First-principles data

LDA+U predicts that CuSbBr$_{2}$I$_{2}$ (P2/m) (at 1.5 GPa) has a volume of 27.6 Å3/atom.
PBE gives HfAgGa2 (P4/mmm) (-3% biaxial strain in the (001) plane) an electronic density of states near the Fermi level (within about 0.2 eV) of 0.332 states/eV per atom, a mean Fermi speed of 7.030 10⁵ m/s and an average in-plane normal stress (+ tensile, − compressive) of -5.942 GPa.
PBE gives a sheet of Al2SeS (remark: doubtful) a CBM depth below vacuum of 3.94 eV.
LDA gives rhombohedral KNbO3 (R3m) a softest optical mode frequency at q = 0 (negative if unstable) of 160.3 cm^-1, a one-third of the trace of the high-frequency dielectric tensor of 5.782, a long-wavelength index of refraction (isotropic average) of 2.405 and a birefringence (n$_{e}$ − n$_{o}$) of -0.061. Measurements on KNbO3 (Amm2) find an electronic permittivity of 4.5 (single crystal, at 1060 nm, square of refractive index at 1.06 um) and a refractive index of 2.33 (at 633 nm). Measurements on KNbO3 (orthorhombic, Amm2) find a size of the birefringence of 0.1323 (single crystal, at 1064 nm).
SevenNet-l3i5 (machine-learned potential) gives AsNbO$_{4}$ (Cmmm) a compression modulus of 139 GPa.
GLLB-SC gives ZrSi7C8 (P3m1) a harmonic average of the effective mass of holes over crystal directions of 0.422 m_0.
LAK predicts that InGaAsSb (P3m1) (at 1.5 GPa) has a theoretical minimum direct band gap of 0.648 eV.
PW91 gives vacancy-ordered double perovskite cesium titanium(IV) chloride (at 6 GPa) (remark: without LO-TO splitting) a highest phonon wavenumber at q = 0 (without LO–TO splitting) of 329 cm^-1.
MACE-MPA-0 (machine-learned potential) gives InBAlN3 (P21) (-2.4% uniaxial strain along [010]) a volume of 10.0 Å3/atom.
PBE predicts that PbVO$_{2}$Se (P4/mmm) has a net magnetic moment μ of 0.22 μB per atom.
r2SCAN+D3(BJ)+SOC gives rock-salt magnesium telluride a theoretical band gap of 0.73 eV. Experiment gives MgTe (F-43m) a band gap of 3.6 eV.
LDA predicts that MnVC$_{2}$ (P-6m2) (-3% uniaxial strain along [0001], other dimensions held) has an electronic density of states near the Fermi level (within about 0.2 eV) of 0.412 states/eV per atom, a mean Fermi speed of 2.455 10⁵ m/s, an E$_{strain}$ of 21.35 meV per atom and an axial stress under uniaxial loading (tensile positive) of -27.26 GPa.
PBE+D3(BJ) gives PbGePAs (R3m) a volume of 28.8 Å3/atom.
PET-MAD-S 1.6 (machine-learned potential) gives NbAs (P-6m2) a softest optical mode frequency at q = 0 (negative if unstable) of 262.7 cm^-1.
GW (G₀W₀@PBEsol) gives ordered Sn$_{0.25}$Ge$_{0.5}$Si$_{0.25}$O$_{2}$ (P2/m) a theoretical band gap of 3.78 eV.
PBE gives elemental antimony (Pm-3m) a volume of 30.0 Å3/atom. Experimentally, Sb (Pm-3m) has a volume of 31.55 Å³/atom (diffraction).